Computed values

| compound | space group | case | method | remark | result | experiment |
|---|---|---|---|---|---|---|
| MoVS2TeSe | P3m1 | superlattice, 2/2 stacking | PBE+D3(BJ) | - | electronic density of states near the Fermi level (within about 0.4 eV) 0.346 states/eV per atom; near-EF spin polarization -27.26 %; largest atomic spin magnetic moment 0.673 μ_B | - |
| InGaSeTe | - | 2D form | MACE-MPA-0+D3(BJ) (machine-learned potential) | - | E_form -0.31 eV per atom | - |
| cubic perovskite caesium cadmium bromide | - | - | r2SCAN meta-GGA | - | crystal density 4.724 g/cm³; nearest-neighbor distance averaged over all atoms 3.002 Å; unit cell dimension a 5.545 Å; mean separation ⟨d⟩ between bromine and its 2 closest neighbors 2.773 Å | a = 5.33 Å (diffraction); CsCdBr3 (hexagonal, P63/mmc): density = 4.77 g/cm³ |
| WSiC2 | P63mc | - | DFT-LDA | - | electronic density of states near the Fermi level (within about 0.4 eV) 0.394 states/eV per atom | - |
| PdPtBiSn | P-6m2 | superlattice, 4/4 stacking | DFT (PBE) | - | crystal density 11.79 g/cm³; nearest-neighbor distance averaged over all atoms 2.791 Å; unit cell dimension a 4.266 Å; cell length c 22.50 Å; mean separation ⟨d⟩ between palladium and its 8 closest neighbors 2.835 Å; mean separation ⟨d⟩ between platinum and its 8 closest neighbors 2.826 Å | - |
| MnNiSeTe | P3m1 | - | revTPSS | doubtful | magnetization M 0.77 μB/atom | - |
| HfZrSiGeO8 | P2 | superlattice, 2/2 stacking | r2SCAN meta-GGA | doubtful | effective mass of electrons 2.61 m_e | - |
| Pb2Cd2Se2TeS | Pc | 2 + 2 superlattice | DFT (PBEsol) | - | V/N 26.9 Å^3/atom | - |
| L12 Ni3Ge | - | - | DFT (PBE) | - | V/N 11.5 Å^3/atom | - |
| Sn2S2SeTe | P3m1 | - | DFT-LDA | - | electronic density of states near the Fermi level (within about 0.4 eV) 0.274 states/eV per atom | - |
| MnPtPdNi | Pmmm | - | vdW-DF2 | - | magnetization M 1.17 μB/atom | - |
| diindium tritelluride | - | 2D form | rVV10 | doubtful: it includes the strain energy of another functional's geometry | E_form -0.11 eV per atom | - |
| ordered Ba0.5Sr0.5F2 | P4/mmm | superlattice, 1/1 stacking | PET-MAD-S 1.6+D3(BJ) (machine-learned potential) | - | V/N 17.8 Å^3/atom | - |
| Co2Ni2SiGe3 | P1 | superlattice, 2/2 stacking | DFT (PBE) | - | mean separation ⟨d⟩ between cobalt and its 10 closest neighbors 2.544 Å | - |
| TiAlW4 | Cmme | superlattice, 2/2 stacking | DFT (PBEsol) | - | V/N 15.5 Å^3/atom | - |
| InGaS2 | - | sheet, two layers, turned 180°, S over S | PBE+D3 | - | interlayer binding energy Eb of the two sheets 0.179 J/m^2 | - |
| 4H-zinc(II) sulfide | P63mc | - | PET-OMAD-S (machine-learned potential) | - | V/N 19.2 Å^3/atom | volume = 19.81 Å³/atom (4-layer polytype, diffraction) |
| La2Te2BrCl | P21/c | superlattice, 2/2 stacking | DFT (PBE) | - | V/N 29.7 Å^3/atom | - |
| BiSbSTe2 | - | 2D form | optB88-vdW | doubtful: it includes the strain energy of another functional's geometry | E_form -0.18 eV per atom | - |
| IrO2 | - | sheet, two layers, parallel, O over a deeper O | DFT (PBEsol) | - | electronic density of states near the Fermi level (within about 0.2 eV) 0.857 states/eV per atom | - |
| YIrAl | Imma | - | DFT (PBEsol) | - | V/N 17.9 Å^3/atom | - |
| MnCoCuAl | P4mm | - | r2SCAN meta-GGA | not the ground state | magnetization M 1.24 μB/atom | - |
| Fe2CoRhN | P4/mmm | 2 + 2 superlattice | DFT (PBE) | - | electronic density of states near the Fermi level (within about 0.4 eV) 1.017 states/eV per atom; near-EF spin polarization -32.25 %; largest atomic spin magnetic moment 2.627 μ_B | - |
| BiInSeTe2 | - | 2D form, bilayer, 180° twist, Te on top of In | PBE+D3(BJ) | - | unit cell dimension a 4.226 Å; nearest-neighbor distance averaged over all atoms 2.960 Å; vertical height h between the lowest and highest atoms 16.75 Å; center-to-center interlayer distance 9.820 Å | - |